## L12 scandium trialuminide (Pm-3m, no. 221)
DFT (PBE) results
remark: without LO-TO splitting
highest-frequency Γ mode without LO–TO splitting: 329 cm⁻¹

## Mn2FeCo (Pmm2, no. 25)
MEAM (force field) results
remark: without LO-TO splitting
highest-frequency Γ mode without LO–TO splitting: 272 cm⁻¹

## Cd2YNbO6 (Fm-3m, no. 225)
SevenNet-l3i5 (machine-learned potential) results
remark: without LO-TO splitting
highest-frequency Γ mode without LO–TO splitting: 845 cm⁻¹

## InGaAl2P4 (R3m, no. 160), ε_biax = -1% in the (0001) plane
GFN1-xTB (tight binding) results
remark: without LO-TO splitting
highest-frequency Γ mode without LO–TO splitting: 410 cm⁻¹

## Sc2CS (P3m1, no. 156)
PET-OMat-S (machine-learned potential) results
remark: without LO-TO splitting
highest-frequency Γ mode without LO–TO splitting: 640 cm⁻¹

## cristobalite-type boron arsenate
DFT (PBE) results
remark: without LO-TO splitting
highest-frequency Γ mode without LO–TO splitting: 926 cm⁻¹

## cobaltous fluoride (P42/mnm, no. 136), ε_biax = +1.6% in the (001) plane
DFT-LDA results
remark: without LO-TO splitting
highest-frequency Γ mode without LO–TO splitting: 475 cm⁻¹

## Sc3AlN4 (Cmmm, no. 65), ε_biax = +0.8% in the (001) plane
DFT (PBEsol) results
remark: without LO-TO splitting
highest-frequency Γ mode without LO–TO splitting: 683 cm⁻¹

## TaCrC2 (R-3m, no. 166)
PET-OMat-S (machine-learned potential) results
remark: without LO-TO splitting
highest-frequency Γ mode without LO–TO splitting: 657 cm⁻¹

## CsCl-type AuCd, (001) in-plane biaxial strain of +2.4%, no out-of-plane cell relaxation
PET-MAD-S 1.6 (machine-learned potential) results
remark: without LO-TO splitting
highest-frequency Γ mode without LO–TO splitting: 96 cm⁻¹

## Zr2NSe (R-3m)
SevenNet-0 (machine-learned potential) results
remark: without LO-TO splitting
highest-frequency Γ mode without LO–TO splitting: 363 cm⁻¹

## wurtzite InSb (P63mc), +0.75% uniaxial strain along [1-100]
r2SCAN meta-GGA results
remark: without LO-TO splitting
highest-frequency Γ mode without LO–TO splitting: 175 cm⁻¹
experiment: unstrained InSb (zincblende, F-43m): highest zone-centre phonon 179.6 cm⁻¹ (300 K, polarized micro-Raman)

## Sn2Si3Ge5 (Imm2, no. 44)
DFT-LDA results
remark: without LO-TO splitting
highest-frequency Γ mode without LO–TO splitting: 400 cm⁻¹

## AuBiAsCl (R3m, no. 160)
SevenNet-0+D3(BJ) (machine-learned potential) results
remark: without LO-TO splitting
highest-frequency Γ mode without LO–TO splitting: 258 cm⁻¹

## GeSi2N4 (Imma, no. 74), ε_biax = +0.8% in the (001) plane
DFT (PBE) results
remark: without LO-TO splitting
highest-frequency Γ mode without LO–TO splitting: 869 cm⁻¹

## Pb3ZrSn2O9 (P-3m1, no. 164)
MACE-MPA-0 (machine-learned potential) results
remark: without LO-TO splitting
highest-frequency Γ mode without LO–TO splitting: 763 cm⁻¹

## GeBi2Se2Te2 (I-4m2, no. 119)
PET-OMat-S (machine-learned potential) results
remark: without LO-TO splitting
highest-frequency Γ mode without LO–TO splitting: 140 cm⁻¹

## InGaSb2 (R-3m, no. 166)
DFT (PBE) results
remark: without LO-TO splitting
highest-frequency Γ mode without LO–TO splitting: 115 cm⁻¹

## In4AlSb5 (Cm, no. 8)
PET-OMAD-S (machine-learned potential) results
remark: without LO-TO splitting
highest-frequency Γ mode without LO–TO splitting: 295 cm⁻¹

## AgO (P42/mmc)
DFT (PBEsol) results
remark: without LO-TO splitting
highest-frequency Γ mode without LO–TO splitting: 477 cm⁻¹

## B2 YZn (Pm-3m), +1% biaxial strain in the (111) plane
DFT (PBE) results
remark: without LO-TO splitting
highest-frequency Γ mode without LO–TO splitting: 156 cm⁻¹

## TaMoS4 (P-6m2, no. 187), ε_biax = +1% in the (0001) plane
PBE+D3(BJ) results
remark: without LO-TO splitting
highest-frequency Γ mode without LO–TO splitting: 441 cm⁻¹

## molybdenum monoarsenide (I41md, no. 109)
PET-MAD-S 1.6 (machine-learned potential) results
remark: without LO-TO splitting
highest-frequency Γ mode without LO–TO splitting: 269 cm⁻¹

## Ag3Cu3Sn2 (R-3m, no. 166)
MACE-MPA-0 (machine-learned potential) results
remark: without LO-TO splitting
highest-frequency Γ mode without LO–TO splitting: 153 cm⁻¹

## zircon (ZrSiO4), -1.5% uniaxial deformation along [110]
DFT (PBE) results
remark: without LO-TO splitting
highest-frequency Γ mode without LO–TO splitting: 974 cm⁻¹
experiment: unstrained ZrSiO4 (zircon, tetragonal, I41/amd): highest zone-centre phonon 1008 cm⁻¹ (Raman spectroscopy)

## chalcopyrite zinc tin diarsenide, 1.5 GPa
revPBE results
remark: without LO-TO splitting
highest-frequency Γ mode without LO–TO splitting: 245 cm⁻¹

## LiTi2Se4 (Fd-3m, no. 227)
GFN1-xTB (tight binding) results
remark: without LO-TO splitting
highest-frequency Γ mode without LO–TO splitting: 387 cm⁻¹

## Pd6GeSi2 (P-6, no. 174)
SevenNet-0 (machine-learned potential) results
remark: without LO-TO splitting
highest-frequency Γ mode without LO–TO splitting: 312 cm⁻¹

## TiSnS4 (P-3m1, no. 164), ε_biax = +0.8% in the (0001) plane
PBE+D3(BJ) results
remark: without LO-TO splitting
highest-frequency Γ mode without LO–TO splitting: 367 cm⁻¹

## Ga3Al3P5As (P3m1, no. 156)
GFN1-xTB (tight binding) results
remark: without LO-TO splitting
highest-frequency Γ mode without LO–TO splitting: 401 cm⁻¹

## wurtzite SiGe (P63mc, no. 186), under uniaxial strain of -4.5% in the [11-20] direction, other dimensions fixed
DFT (PBE) results
remark: without LO-TO splitting
highest-frequency Γ mode without LO–TO splitting: 417 cm⁻¹
experiment: Si0.5Ge0.5 (diamond-type random alloy, Fd-3m): highest zone-centre phonon 490 cm⁻¹ (film, 300 K, Raman scattering)

## SnSiO4 (P21, no. 4)
rigid-ion Morse (force field) results
remark: doubtful: it relaxed to a cell whose proportions differ from the given one's by over 8%; without LO-TO splitting
highest-frequency Γ mode without LO–TO splitting: 1018 cm⁻¹